Crystal, Symmetry, Case, Method, Remark, Result, lab value
lonsdaleite Ge, -, -, PET-OMat-S (machine-learned potential), -, G_VRH 40.58 GPa; Young's modulus (Voigt–Reuss–Hill average) 96.59 GPa; total-energy difference E − E_Cmcm -70.07 meV/atom; ν_VRH 0.190; empirical Vickers hardness estimate 6.127 GPa; polycrystalline P-wave velocity 4.591 km s⁻¹, "Ge (Fd-3m): shear modulus = 54.8 GPa, Young's modulus = 131.6 GPa (isotropic aggregate from single-crystal elastic constants), Poisson's ratio = 0.26 (296 K), Knoop hardness = 7.65 GPa, longitudinal speed of sound = 5400 m/s (low frequency)"
In2Al2GaN5, C2, -, PBEsol, -, ΔE_f -0.70 eV per atom, -
Nb₂Co₂₁B₆, "Fm-3m, #225", -, PBE, -, cell volume per atom 10.0 Å³/atom, -
Mo₄S₃O₅, -, 2D sheet, r2SCAN, -, lowest q = 0 optical phonon frequency ν_opt (minus sign if imaginary) 192.8 cm-1, -
antifluorite Mg₂Pb, -, uniaxial strain ∥ [001]: -3%, WC+SOC, -, density of states N(E) averaged over approximately E_F ± 0.2 eV 0.142 states/eV per atom, -
Ti4IrNi3Si4, Pm, -, MACE-MPA-0 (machine-learned potential), -, cell volume per atom 13.6 Å³/atom, -
Be, P63/mmc, -, rVV10, -, density of states N(E) averaged over approximately E_F ± 0.2 eV 0.068 states/eV per atom; energy relative to bcc -97.29 meV/atom, -
SrTiNi₂Bi₂, "R3m, #160", ε_biax = +1.6% in the (0001) plane, MACE-MPA-0 (machine-learned potential), -, energy difference ΔE with respect to the unstrained lattice 4.258 meV/atom; average in-plane stress (σ_xx + σ_yy)/2 (tensile > 0) 1.802 GPa, -
LaBiFe₂O₆, "R32, #155", -, MACE-MPA-0 (machine-learned potential), without LO-TO splitting, top zone-centre optical mode 479 cm-1, -
Ga4Te2SeS, -, "sheet, +2% uniaxial strain along a shortest lattice vector", LDA, -, electron affinity (EA) 4.23 eV, -
Hf₂TiN₃, "P2/m, #10", -, PET-OMat-S (machine-learned potential), -, cell volume per atom 11.1 Å³/atom, -
hexagonal NbB₂, -, ε_biax = +2.4% in the (0001) plane, PBEsol, -, cell volume per atom 9.4 Å³/atom, -
Si6Ge5Sn, P3m1, "+2% uniaxial strain along [0001], other dimensions held", rev-vdW-DF2, -, density of states N(E) averaged over approximately E_F ± 0.4 eV 0.077 states/eV per atom, -
YBiAl2O6, R32, -, HSE06@PBE, -, calculated minimum vertical band gap 3.824 eV, -
Ag2Cu3NiSn2, Pm, "-4.5% uniaxial strain along [010], other dimensions held", PET-OMat-S (machine-learned potential), -, energy difference ΔE with respect to the unstrained lattice 17.82 meV/atom; applied uniaxial stress (σ > 0 for tension) -8.573 GPa, -
NbSnSe4, -, sheet, PBE, doubtful, workfunction 5.27 eV, -